Zr2RuGe2 (P4/mbm) (-1% uniaxial strain along [110]) was studied in HSE06 hybrid DFT, where its calculated band gap equals 0.00 eV.
Sr2TiNbO6 (#225) was studied in DFT-LDA (remark: doubtful: it includes the strain energy of another functional's geometry), where its energy of formation equals -3.53 eV per atom.
Within DFT-LDA, ZrWCrC (P-6m2) is found to have a density of states within about 0.2 eV of the Fermi level of 1.016 states/eV per atom.
Within HISS, Zn2GaGe (#51) is found to have a density of states within about 0.2 eV of the Fermi level of 0.302 states/eV per atom.
InSc4N5 (#87) (-0.75% biaxial strain parallel to (001)) was studied in PBE0, where its calculated band gap equals 2.67 eV.
Within PET-OMat-S (machine-learned potential), FeCoSi (#194) (remark: without LO-TO splitting) is found to have a top optical phonon of 385 cm⁻¹.
Within HSE06 hybrid DFT, TaO2 (#14) is found to have a calculated band gap of 1.03 eV. Experiment gives TaO2 (P42/mnm) a band gap of 0.3 eV (film, spectroscopic ellipsometry).
Within r2SCAN meta-GGA, InPbSb (#186) is found to have a volume of 31.8 Å³ per atom.
Within SevenNet-l3i5 (machine-learned potential), Nb3Co2NiSi3 (#156) (+2% uniaxial strain parallel to [0001]) is found to have an energy relative to the unstrained cell of 1.074 meV/atom and a uniaxial stress, positive in tension of 1.177 GPa.
Hg2Mg3S4Se (#160) (under +3% shear between [11-20] and [0001]) was studied in HSE06 hybrid DFT, where its calculated smallest direct gap equals 1.506 eV.
Sn4Hg2S3Te3 (#6) (under 1 GPa pressure) was studied in DFT (PBEsol), where its hole mass (harmonic mean over directions) equals 0.354 m_e.
Within rVV10, C18H12N2O2 (P-1) is found to have a calculated band gap of 1.14 eV. Experiment gives C18H12N2O2 (P-1) an optical gap of 2.1 eV (film, UV-Vis absorption onset).